Computed values

compound	symmetry	theory	result	expt.
MgHg₇O₈	P3m1, #156	SevenNet-0 (machine-learned potential)	Hill-averaged shear modulus G_H 11.86 GPa; Hill-averaged Young's modulus 33.95 GPa; elastic tensor component C11 91.98 GPa; elastic tensor component C12 68.31 GPa; elastic tensor component C13 77.14 GPa; elastic tensor component C33 137.1 GPa	-
In₂AlGaS₆	P6̄m2, #187	SevenNet-0 (machine-learned potential)	Hill-averaged shear modulus G_H 19.61 GPa; Hill-averaged Young's modulus 53.90 GPa; elastic tensor component C11 92.54 GPa; elastic tensor component C12 71.64 GPa; elastic tensor component C13 52.11 GPa; elastic tensor component C33 108.0 GPa	-
Ti₃V₃Al₂C₄	P3m1, #156	MACE-MPA-0 (machine-learned potential)	Hill-averaged shear modulus G_H 127.4 GPa; Hill-averaged Young's modulus 314.9 GPa; elastic tensor component C11 376.1 GPa; elastic tensor component C12 121.8 GPa; elastic tensor component C13 115.9 GPa; elastic tensor component C33 334.2 GPa	-
GeSi₇C₈	Pm, #6	PET-OMAD-S+D3(BJ) (machine-learned potential)	Hill-averaged shear modulus G_H 174.0 GPa; Hill-averaged Young's modulus 411.4 GPa; VRH Poisson's ratio 0.182; hardness (Vickers, empirical estimate) 26.28 GPa; aggregate compressional wave velocity V_P 11.05 km/s; polycrystalline shear wave velocity 6.893 km/s	-
Si	-	SCAN	Hill-averaged shear modulus G_H 69.90 GPa; Hill-averaged Young's modulus 169.0 GPa; elastic tensor component C11 167.7 GPa; elastic tensor component C12 61.38 GPa; elastic tensor component C44 83.98 GPa	shear modulus 64.1 GPa, Young's modulus 162 GPa, C11 166 GPa (diamond, ultrasonic wave propagation), C12 63.9 GPa (diamond, 300 K), C44 79 GPa (A4 (diamond), single crystal)
ZrGeTe	P4/nmm, #129	DFT (LDA)	Hill-averaged shear modulus G_H 56.73 GPa; Hill-averaged Young's modulus 142.8 GPa; elastic tensor component C11 176.1 GPa; elastic tensor component C12 68.04 GPa; elastic tensor component C13 82.66 GPa; elastic tensor component C33 101.3 GPa	-
Ba2CaAs2	Cmc21	MACE-MPA-0 (machine-learned potential)	Hill-averaged shear modulus G_H 14.12 GPa; Hill-averaged Young's modulus 36.42 GPa; VRH Poisson's ratio 0.289; aggregate compressional wave velocity V_P 3.368 km/s; polycrystalline shear wave velocity 1.834 km/s; θ_D from elastic constants 183.2 K	-
PbZn₂N₂	P3̄m1, #164	DFT-PBEsol	Hill-averaged shear modulus G_H 50.67 GPa; Hill-averaged Young's modulus 133.6 GPa; elastic tensor component C11 203.1 GPa; elastic tensor component C12 79.41 GPa; elastic tensor component C13 89.23 GPa; elastic tensor component C33 178.1 GPa	-
InCu₂BiSb₂	R3m, #160	PET-OMat-S (machine-learned potential)	Hill-averaged shear modulus G_H 10.64 GPa; Hill-averaged Young's modulus 29.96 GPa; elastic tensor component C11 76.00 GPa; elastic tensor component C12 46.67 GPa; elastic tensor component C13 43.90 GPa; elastic tensor component C33 68.32 GPa	-
Na2GaAlO4	C2/m	SevenNet-l3i5 (machine-learned potential)	Hill-averaged shear modulus G_H 76.94 GPa; Hill-averaged Young's modulus 192.7 GPa; VRH Poisson's ratio 0.253; aggregate compressional wave velocity V_P 7.444 km/s; polycrystalline shear wave velocity 4.283 km/s; θ_D from elastic constants 652.4 K	-
SrMg₂Sb₂	P3̄m1, #164	DFT-PBE	Hill-averaged shear modulus G_H 25.48 GPa; Hill-averaged Young's modulus 62.45 GPa; elastic tensor component C11 74.77 GPa; elastic tensor component C12 23.65 GPa; elastic tensor component C13 20.17 GPa	-
Al	-	SevenNet-0 (machine-learned potential)	Hill-averaged shear modulus G_H 22.25 GPa; Hill-averaged Young's modulus 61.13 GPa; VRH Poisson's ratio 0.374; aggregate compressional wave velocity V_P 6.368 km/s; polycrystalline shear wave velocity 2.859 km/s; θ_D from elastic constants 377.4 K	shear modulus 25 GPa, Young's modulus 68.9 GPa (fcc), Poisson's ratio 0.34 (face-centered cubic), longitudinal speed of sound 6.42 km/s (polycrystal, 295 K), transverse speed of sound 3.1 km/s (torsion wave in bar), Debye temperature 394 K (fcc)